DFT results

[vdW-DF2] NiGa2Se4 (I-4): net magnetic moment μ = 0.28 Bohr magnetons per atom
[PBEsol+SOC] FePdNi₄ (F4̄3m, No. 216) (remark: doubtful): net magnetic moment μ = 0.88 Bohr magnetons per atom
[rSCAN] SrMo₂O₄ (I4₁/amd, No. 141): net magnetic moment μ = 0.00 Bohr magnetons per atom
[r2SCAN meta-GGA] Na₃MnH₆ (R3̄, No. 148), -3.6% biaxial strain in the (11-20) plane: net magnetic moment μ = 0.20 Bohr magnetons per atom
[mBEEF] Mn₂FePb (P4/mmm, No. 123): net magnetic moment μ = 2.69 Bohr magnetons per atom
[DFT-LDA] TiAlGe (P6̄2m, No. 189), on the lattice of ScAlGe: net magnetic moment μ = 0.00 Bohr magnetons per atom
[r2SCAN meta-GGA] Ta₅Fe (P4/mmm, No. 123), -2.4% biaxial strain in the (100) plane: net magnetic moment μ = 0.11 Bohr magnetons per atom
[mBEEF] Mn₂SiMoC₄ (P3m1, No. 156): net magnetic moment μ = 0.79 Bohr magnetons per atom
[vdW-DF-cx] NiCo₂Pd (P4mm, No. 99): net magnetic moment μ = 1.08 Bohr magnetons per atom
[r²SCAN+rVV10] Mn₂Ge (P6₃/mmc, No. 194), +0.5% biaxial strain in the (0001) plane: net magnetic moment μ = 2.13 Bohr magnetons per atom
[HSE06 hybrid DFT] Ba₂MnZn₂As₂O₂ (I4/mmm, No. 139): net magnetic moment μ = 0.55 Bohr magnetons per atom
[r²SCAN-L] full-Heusler MnCo₂Si: net magnetic moment μ = 1.25 Bohr magnetons per atom; vs experiment: saturation moment per atom 1.268 μB (L2_1 full Heusler, 4 K, neutron diffraction)
[DFT (PBEsol)] Rh₃Co (Pm3̄m, No. 221): net magnetic moment μ = 0.67 Bohr magnetons per atom
[SCAN+rVV10] CoIrF₆ (R3̄, No. 148), at 3 GPa: net magnetic moment μ = 0.50 Bohr magnetons per atom
[mBJ] MnMgC₂O₆ (R3̄, No. 148): net magnetic moment μ = 0.50 Bohr magnetons per atom
[HSE06 hybrid DFT] Fe5SiAs (P4/mmm), -3% biaxial strain in the (001) plane: net magnetic moment μ = 1.95 Bohr magnetons per atom
[HISS] VFeSb (P6₃/mmc, No. 194), +3% uniaxial strain along [1-100], other dimensions held (remark: doubtful): net magnetic moment μ = 0.99 Bohr magnetons per atom
[TASK] NiGeO₃ (R3̄, No. 148): net magnetic moment μ = 0.40 Bohr magnetons per atom
[HISS] Rh₂FeGa (P4/mmm, No. 123): net magnetic moment μ = 1.17 Bohr magnetons per atom
[vdW-DF-cx] Mg2V3O8 (P63mc), on the lattice of Mg2Mo3O8: net magnetic moment μ = 0.23 Bohr magnetons per atom
[DFT (PBEsol)] WCo₂ (Immm, No. 71): net magnetic moment μ = 0.27 Bohr magnetons per atom
[rev-vdW-DF2] Ti₅CN₄ (P6̄m2, No. 187): net magnetic moment μ = 0.12 Bohr magnetons per atom
[vdW-DF-cx] Ba₂CoSn (R3m, No. 160): net magnetic moment μ = 0.06 Bohr magnetons per atom
[DFT (PBEsol)] FeIr₃ (P4/mmm, No. 123), +1.2% biaxial strain in the (110) plane: net magnetic moment μ = 0.00 Bohr magnetons per atom
[r²SCAN+SOC] MnPd₂Pb (Fm3̄m, No. 225), -1.2% biaxial strain in the (001) plane: net magnetic moment μ = 1.12 Bohr magnetons per atom
[PBEsol+SOC] vanadium digermanide (P6₂22, No. 180), on the lattice of TiGe2 (remark: doubtful): net magnetic moment μ = 0.05 Bohr magnetons per atom
[HSE06 hybrid DFT] SrMn₂C₂ (I4/mmm, No. 139): net magnetic moment μ = 0.90 Bohr magnetons per atom
[HSE06 hybrid DFT] Y₂TiNbGe₂ (P4̄m2, No. 115): net magnetic moment μ = 0.10 Bohr magnetons per atom
[PBEsol+SOC] stannite CuMn₂InSe₄: net magnetic moment μ = 0.00 Bohr magnetons per atom
[r2SCAN meta-GGA] MnPtNi4 (Cmmm), +0.75% uniaxial strain along [100]: net magnetic moment μ = 1.17 Bohr magnetons per atom
[DFT (PBEsol)] LaCo₄Ga (Cmmm, No. 65): net magnetic moment μ = 0.67 Bohr magnetons per atom
[WC] titanium arsenide (P6̄m2, No. 187), -3% biaxial strain in the (0001) plane: net magnetic moment μ = 0.35 Bohr magnetons per atom